Simulation summary

rVV10 gives a sheet of CoC4N2H4Cl2 (space group Cmmm, orthorhombic) (3-layer) a magnetic moment per atom of 0.08 μB per atom.
DFT (PBEsol) gives the (010) surface of MnTiVS4 (space group Cm) (6.5 Å film) (remark: doubtful) a magnetic moment per atom of 0.45 μB per atom.
HSE06 hybrid DFT gives RhMnSe4 (space group P2/m, monoclinic) a magnetic moment per atom of 0.43 μB per atom.
vdW-DF-cx predicts that the (11-20) surface plane of SrVZnF6 (space group P312, trigonal) (5.4 Å thin film) has a magnetic moment per atom of 0.33 μB per atom.
PBEsol+SOC gives RuFeAl2 (space group Fm-3m, cubic) a magnetic moment per atom of 0.29 μB per atom.
r2SCAN meta-GGA gives Mn4Co3Ni (space group I4/mmm) a magnetic moment per atom of 2.14 μB per atom.
HSE06 hybrid DFT predicts that the (10-10) surface of NbMoCo4 (space group P-3m1) (4.0 Å film) (remark: doubtful) has a magnetic moment per atom of 1.25 μB per atom.
DFT (PBEsol) predicts that the (11-20) surface plane of IrCo4Ni3 (space group P3m1, trigonal) (6.3 Å thin film) has a magnetic moment per atom of 1.12 μB per atom.
HISS predicts that a (100) film of Zr3Ta2C5 (~14 Å slab cut parallel to {211} of the cubic parent structure, with Cr occupying the outermost Ta sites) has a magnetic moment per atom of 0.14 μB per atom.
AM05 predicts that CoPt2Pd2 (space group I4/mmm, tetragonal) has a magnetic moment per atom of 0.61 μB per atom.
r2SCAN+rVV10 predicts that the (0001) surface of Co2Ni3Cu (space group P-3m1) (12.1 Å film) has a magnetic moment per atom of 0.95 μB per atom.
r2SCAN meta-GGA gives GdCo2B2 (space group I4/mmm) a magnetic moment per atom of 1.42 μB per atom. In the lab, it shows a saturation moment per atom of 1.4 μB (single crystal).
optPBE-vdW predicts that Cu2Sb-type MnAlGe has a magnetic moment per atom of 0.57 μB per atom. In the lab, it shows a saturation moment per atom of 0.567 μB (Cu2Sb type, spontaneous moment).
r2SCAN meta-GGA predicts that CrTaF6 (space group P4/mmm, tetragonal) has a magnetic moment per atom of 0.24 μB per atom.
r2SCAN meta-GGA gives the (100) surface plane of FeCoPtNi (space group I-4m2, tetragonal) (7.3 Å thin film) a magnetic moment per atom of 1.56 μB per atom.
r2SCAN+D3(BJ)-ATM gives Cs2VF4 (space group I4/mmm) (remark: not the ground state) a magnetic moment per atom of 0.43 μB per atom.
HSE06 hybrid DFT predicts that the (110) surface plane of FeCoPdNi (space group P4mm, tetragonal) (3.6 Å thin film) has a magnetic moment per atom of 1.66 μB per atom.
HSE06 hybrid DFT gives the (100) surface plane of Mg4NiO5 (space group C2/m, monoclinic) (4.3 Å thin film) (remark: doubtful) a magnetic moment per atom of 0.15 μB per atom.
DFT (PBEsol) predicts that the (001) surface plane of Mn6Co5Ni (space group Immm, orthorhombic) (18.0 Å thin film) has a magnetic moment per atom of 2.05 μB per atom.
DFT-LDA predicts that a (100) film of FePd2Cu (~8 Å thick ({110} of the parent tetragonal lattice), outermost Cu replaced by Ni) has a magnetic moment per atom of 1.03 μB per atom.
DFT-LDA gives the (100) surface plane of BaCoAuP (space group P4/nmm, tetragonal) (5.7 Å thin film) a magnetic moment per atom of 0.00 μB per atom.
HSE06 hybrid DFT gives Y5IrRhO12 (space group C2, monoclinic) (remark: doubtful) a magnetic moment per atom of 0.05 μB per atom.
r2SCAN+rVV10 predicts that the (001) surface plane of Pt6Ni5P (space group Immm, orthorhombic) (11.5 Å thin film) has a magnetic moment per atom of 0.48 μB per atom.
r2SCAN meta-GGA predicts that L10 FeNi has a magnetic moment per atom of 1.77 μB per atom. Experiment gives FeNi (alloy, Fm-3m) a saturation moment per atom of 1.64 μB (magnetic induction).
r2SCAN meta-GGA gives MnCoZn2 (space group Pmmm) a magnetic moment per atom of 1.20 μB per atom.
r2SCAN meta-GGA gives FeCo4Sb4 (space group I4/m) a magnetic moment per atom of 0.72 μB per atom.
r2SCAN meta-GGA gives the (100) surface of Ni5Ge (space group C2/m) (3.7 Å film) a magnetic moment per atom of 0.49 μB per atom.
DFT (PBEsol) predicts that a (11-20) film of VTlF2 (≈10-Å-thick layer with the outermost Tl substituted by Ga, indices in the ordered crystal's lattice basis) has a magnetic moment per atom of 0.73 μB per atom.
HSE06 hybrid DFT predicts that the (100) surface plane of Fe7Ga3 (space group C2/m, monoclinic) (12.7 Å thin film) has a magnetic moment per atom of 1.96 μB per atom.
vdW-DF-C09 predicts that the (110) surface plane of TiMnFeCo (space group F-43m, cubic) (4.0 Å thin film) (remark: doubtful) has a magnetic moment per atom of 1.38 μB per atom.
r2SCAN meta-GGA predicts that the (100) surface plane of Co3B (space group Pnma, orthorhombic) (12.7 Å thin film) has a magnetic moment per atom of 1.12 μB per atom.
HSE06 hybrid DFT gives the (100) surface plane of V2PtSi2 (space group P4/mbm, tetragonal) (12.4 Å thin film) a magnetic moment per atom of 0.62 μB per atom.